monoclinic TaVMoO8 in #8 by DFT-PBE => theoretical band gap 1.1 eV
tetragonal La2CH2 in #119, under 4 GPa pressure by DFT-HSE06 => theoretical band gap 0.0 eV
AlB2-type MgB2, +4.5% uniaxial deformation along [1-100] by PBE+D4 => theoretical band gap 0.0 eV [observed: unstrained MgB2 (P6/mmm): band gap 0 eV (a metal, no gap)]
fluorite CeO2, -1% uniaxial deformation along [110] by PBE+D3(BJ) => theoretical band gap 1.9 eV [observed: unstrained CeO2 (cubic, Fm-3m): band gap 3.2 eV]
2H-WSe2 in P63/mmc by GFN1-xTB (tight binding) => theoretical band gap 1.4 eV [observed: band gap 1.35 eV (295 K, optical absorption and photoresponse)]
Mo4S3Se4Te in Pm, -1% uniaxial strain along [010] by HSE06@PBE => theoretical band gap 1.0 eV
rhombohedral MnNiTe2 in #166 by optB88-vdW (remark: doubtful) => theoretical band gap 0.0 eV
orthorhombic KYTi2O6 in #38 by RPBE => theoretical band gap 2.4 eV